Calculated properties

Ru₃CuCo₃ (R3m, #160)
functional: PET-OMat-S (machine-learned potential)
E_form: 0.21 eV per atom

TaNb9 (P4/mmm)
functional: r²SCAN
atomic volume: 18.0 Å³/atom

Sc₃Ta₂N₅O₂ (I4/mmm, #139)
functional: SCAN
remark: doubtful: it includes the strain energy of another functional's geometry
E_form: -1.80 eV per atom

RuAuF₆ (R3̄m, #166)
functional: r²SCAN
computed Eg: 0.95 eV

TiZrSnS₆ (R3, #146)
functional: r²SCAN
computed smallest valence-to-conduction band gap at the same k-point: 1.090 eV

La2YLi3O6 (C2/m)
functional: GGA-PBEsol
calculated density: 4.038 g/cm³
mean nearest-neighbour (NN) spacing: 1.925 Å
cell length a: 15.47 Å
unit-cell parameter b: 3.637 Å
c-axis length: 7.215 Å
conventional unit-cell parameter β: 101.5 °

Sc₂NiInO₆ (R3, #146)
functional: CHGNet 0.3.0 (machine-learned potential)
modulus of rigidity (Hill average): 46.58 GPa
aggregate Young's modulus Y (VRH): 121.0 GPa
elastic stiffness constant C11: 176.1 GPa
elastic stiffness constant C12: 82.52 GPa
elastic stiffness constant C13: 64.59 GPa
elastic stiffness constant C33: 138.3 GPa

Sb₂Te₃ (antimony tritelluride) (P3̄m1, #164), +2% uniaxial strain parallel to [11̄00]
functional: GW (G0W0 from r²SCAN)
remark: doubtful
computed Eg: 0.54 eV
experimental value: unstrained Sb2Te3 (layered quintuple-layer structure, R-3m): band gap 0.2 eV (scanning tunneling spectroscopy)